First-principles data

ordered Sn<sub>0.5</sub>Si<sub>0.5</sub>O<sub>2</sub> in F222, -2% (001) biaxial strain by GGA-PBE -> conduction-band effective mass 0.61 mₑ
La<sub>2</sub>CoTiO<sub>6</sub> in P4/mmm by GGA-PBEsol -> calculated band-gap energy 0.00 eV
La2AlInGeSi in Imm2 by GGA-PBEsol -> cell volume per atom 23.7 Å3/atom
WReS<sub>4</sub> in P-6m2, under 2 GPa pressure by PBE+D3(BJ) -> cell volume per atom 16.5 Å3/atom
NiAuSn<sub>8</sub> in C222, +2% (001) biaxial strain by DFT-LDA -> distance from Ni to its farthest first-shell neighbor 2.692 Å, strain along the (001) plane normal -1.452 %
TiSiO<sub>4</sub> in Cmmm by r²SCAN -> conduction-band effective mass 0.91 mₑ
SbAs7 in Pm by PBE+D3(BJ) -> shortest Sb nearest-neighbour distance 2.688 Å, distance from Sb to its farthest first-shell neighbor 2.701 Å
AgAu<sub>2</sub> in Immm, ε<sub>biax</sub> = -4.5% in the (001) plane, all other strains zero by GGA-PBE -> density of states N(E) averaged over approximately E<sub>F</sub> ± 0.2 eV 0.259 states/eV per atom, mean Fermi velocity ⟨v<sub>F</sub>⟩ 12.26 10⁵ m/s
HfN in P6<sub>3</sub>mc by GGA-PBEsol -> density of states N(E) averaged over approximately E<sub>F</sub> ± 0.2 eV 0.664 states/eV per atom, mean Fermi velocity ⟨v<sub>F</sub>⟩ 4.303 10⁵ m/s, Hill shear modulus 41.92 GPa, modulus of elasticity (Hill average) 117.5 GPa, total energy with respect to the NaCl-type structure 534.0 meV per atom, ν (Hill average) 0.402; vs experiment: HfN (Fm-3m): Poisson's ratio 0.28 (sound velocity); HfN (rock salt, Fm-3m): shear modulus 174 GPa, Young's modulus 411 GPa
AuIn<sub>2</sub>Sn<sub>2</sub> in C2/c by GGA-PBE -> formation energy -0.10 eV atom⁻¹
ScPb<sub>2</sub>BiO<sub>6</sub> in Fm-3m by r2SCAN+rVV10 (remark: doubtful) -> hole effective mass (harmonic mean over directions) 1.576 mₑ
rutile TiO<sub>2</sub>, under 5 GPa pressure by GGA-PBE -> cell volume per atom 10.4 Å3/atom; vs experiment: TiO2 (P42/mnm) at ambient pressure: volume 10.41 Å³/atom (diffraction)
HfSe<sub>2</sub>, 2D slab by r²SCAN -> calculated min. direct gap 1.838 eV
TiVO<sub>4</sub> in Cmmm, -0.5% (010) biaxial strain by PBEsol+U -> largest on-site spin moment 1.024 μ_B
Ta2O5 in Cmmm, -1.5% uniaxial strain along [001] by GGA-PBE -> uniaxial stress (tension positive) -10.94 GPa
BaAl2HfO6 in P21/m by MACE-MPA-0 (machine-learned potential) -> cell volume per atom 14.3 Å3/atom